Computed values

V3Cr3Ga2 [Pmm2] / DFT (r2SCAN) / density 6.90 g/cm³
ZrVSi [P4/nmm] / DFT (r2SCAN) / volume 16.3 Å³ per atom [lab value: volume = 16.41 Å³/atom (diffraction)]
Sc3Mg4Pd4 [Immm] / DFT (r2SCAN) / volume 19.1 Å³ per atom
Pd2CuSn [Fm-3m] / DFT (r2SCAN) / absorption of a small sphere in water (400 to 700 nm) 35 μm²/μm³ / absorption of a small sphere in water (700 to 1350 nm) 3.4 μm²/μm³
Ni2Pt2GeSi [P4mm] / DFT (r2SCAN) / absorption of a small sphere in water (400 to 700 nm) 15 μm²/μm³ / absorption of a small sphere in water (700 to 1350 nm) 4.7 μm²/μm³
Sc3Ru2Rh [P4/mmm] / DFT (r2SCAN) / energy of formation -0.76 eV per atom
CaHgBr2 [R-3m] / r2SCAN+rVV10 / energy of formation -1.63 eV per atom
BaAgCd2F8 [P-1] / r2SCAN shifted to the HSE06 gap / onset of direct absorption at 1 per μm 3.10 eV / calculated onset above band gap 0.06 eV / onset of direct absorption at 10 per μm 3.10 eV / direct absorption at 589 nm 0.00 per μm / efficiency of an ideal solar cell 0.5 μm thick by direct absorption 0.6 %